Calculated properties

Formula & Space group & Theory & Cell length a [Å] & Cell parameter along the c axis [Å] & Mass per unit volume [g/cm^3] & Average nearest-neighbour interatomic distance [Å] & K–neighbour distance averaged over the 8 closest atoms [Å] & experiment \\
\hline
K2PdBr4 & P4/mmm & PBE & 7.541 & 4.431 & 3.324 & 2.757 & 3.472 & a = 7.409, c = 4.309 Å (diffraction), density 3.559 g/cm³ \\